formula  space group  functional  atomic volume [Å³/atom]  experiment
La₃CoSiS₇  P6₃  r2SCAN meta-GGA  22.2  -
Tl₂Pb₃HfSe₆  C2/m  r2SCAN+rVV10  28.5  -
Rb₂Cl₁₃  P1̄  r2SCAN+rVV10  30.2  -
Cu6FeTiSe8  P-42m  r2SCAN meta-GGA  21.8  -
Cs₂Sm₂ZrS₆  C2/m  r2SCAN+rVV10  30.6  -
Zr₃AuAl₃Ge₂  P6̄2m  r2SCAN meta-GGA  17.9  -
BaCoGe  C2/m  r2SCAN meta-GGA  25.9  -
FeCo  Imma  r2SCAN meta-GGA  11.4  FeCo (Pm-3m): volume 11.66 Å³/atom (diffraction)
BaAgCuCl₅  C2/c  r2SCAN+U+rVV10  25.8  -
Ru2HfGa  Fm-3m  r2SCAN meta-GGA  15.2  -
RuIrPd  P3m1  r2SCAN meta-GGA  14.2  -
PbCu₂(SeO₃)₃  P1̄  r2SCAN meta-GGA  14.3  -
Sc5Bi2Sb2  Cmce  r2SCAN meta-GGA  24.8  -
RuRh₂Ga₃  P4/mmm  r2SCAN meta-GGA  13.5  -
Na₃Ba₃As₂P  P6̄2m  r2SCAN+rVV10  29.3  -
NaU₂Se₆  Immm  r2SCAN+rVV10  25.4  -
Pd15PtZn4  P4/mmm  r2SCAN meta-GGA  14.6  -
RbCeSn₂Cl₈  C2/m  r2SCAN+U  34.7  -
La₄Ag₂AuGa  R3̄m  r2SCAN meta-GGA  27.3  -
Fe₆Zn₂C  P4/mmm  r2SCAN meta-GGA  11.5  -
La₃MgO  Cmmm  r2SCAN+rVV10  27.0  -
Tl₉GdTe₆  I4/m  r2SCAN+rVV10  32.5  -
CaIn2S4  Imma  r2SCAN meta-GGA  24.2  CaIn2S4 (Fd-3m): volume 22.33 Å³/atom (diffraction)
RbInAl₂I₈  P3̄  r2SCAN+rVV10  43.9  -